With PET-OMat-S (machine-learned potential), we obtain for ordered In0.8Al0.2P0.2As0.8 (#44) a volume per atom of 27.6 Å³ per atom.

With PBE+D3(BJ), we obtain for a free-standing 2D crystal of ordered FeS0.5Te0.5 (#11) (1L) (remark: doubtful) a mean NN distance of 2.268 angstrom, a distance between the outermost atomic planes of 3.639 angstrom, a lattice parameter along the a axis of 3.639 angstrom and a lattice constant b of 7.186 angstrom.

Calculations on the (001) facet of VNb2CN2 (#139) (13.4 Å thin film) with PW91 yield an electronic DOS in a window of about ±0.2 eV centered on the Fermi energy of 0.561 states/eV per atom.

With DFT (PBEsol), we obtain for ordered GaP0.2As0.8 (#160) a calculated lowest direct band-gap energy E_dir of 0.610 eV. As measured, GaP0.2As0.8 (alloy, F-43m) has a band gap of 1.67 eV (polycrystal, 1e+17 carriers per cm³, 300 K, direct, electroreflectance).

With PET-MAD-S 1.6+D3(BJ) (machine-learned potential), we obtain for a neutral Zn monovacancy (next to 3 S and 1 Se) in ordered Hg0.5Zn0.5S0.5Se0.5 (#156) (32-atom cell, μi = μi(pure element)) a formation enthalpy of 3.37 eV.

Calculations on Hf substituting for Zr in ZrS (Pmmn) (under +1% of biaxial strain in the (100) plane, 12.5% Hf) with GFN1-xTB (tight binding) (remark: doubtful: it relaxed to a cell whose proportions differ from the given one's by over 8%) yield an electronic DOS in a window of about ±0.4 eV centered on the Fermi energy of 3.044 states/eV per atom.

Calculations on the (10-10) facet of ordered In0.5Ga0.5AlO3 (#164) (11.0 Å thin film) with DFT (PBEsol) yield a mean NN distance of 1.893 angstrom, a height difference between the highest and lowest nuclei in the film of 10.54 angstrom and a minimum distance between any two atoms of 1.732 angstrom.

With DFT (r2SCAN), we obtain for a neutral Sb-on-Ag antisite defect (3-fold site) in HgAg5SbO6 (#163) (26-atom cell, μi = μi(pure element)) a formation enthalpy of 0.01 eV.

With DFT (PBEsol), we obtain for a neutral Ni monovacancy in rubidium nickel trichloride (RbNiCl3) (#194) (30-atom supercell) (remark: not the ground state) a total spin magnetic moment of the cell of 8 μ_B and a maximum spin magnetic moment on a single atom of 1.349 μ_B.

Calculations on Ni5Co4Fe3 (#47) with DFT (PBEsol) (remark: doubtful: it includes the strain energy of another functional's geometry) yield a formation enthalpy of -0.03 eV per atom.

Calculations on scheelite-type silver(I) perrhenate with DFT (r2SCAN) yield a lattice parameter along the a axis of 5.360 angstrom, a lattice parameter c of 11.57 angstrom, a mass density of 7.154 g/cm³, a mean NN distance of 1.875 angstrom and a minimum distance between any two atoms of 1.751 angstrom. Measurements on it find a = 5.366, c = 11.845 Å (powder XRD) and a density of 7.05 g/cm³ (298 K).

With DFT-LDA, we obtain for the (010) facet of W3GeSi5 (#42) (13.8 Å thin film) (remark: doubtful: it includes the strain energy of another functional's geometry) a specific surface energy of 2.66 J/m^2.

Calculations on a (001) film of AuSn4 (about 10 Å thick) with optB88-vdW yield an E_vac − EF of 4.57 eV.

Calculations on the (010) facet of Fe2Co (#65) (17.6 Å thin film) with DFT-LDA yield a specific surface energy of 2.91 J/m^2.

Calculations on the (11-20) facet of WSiC2 (#160) (7.7 Å thin film) with rev-vdW-DF2 yield an E_vac − EF of 4.75 eV.

With optB88-vdW, we obtain for Ta2ZrPtSe8 (C2) (remark: doubtful: it includes the strain energy of another functional's geometry) an enthalpy of mixing ΔH_mix from the C2/c end members TaPtSe4 and TaZrSe4 of 36.33 meV/atom.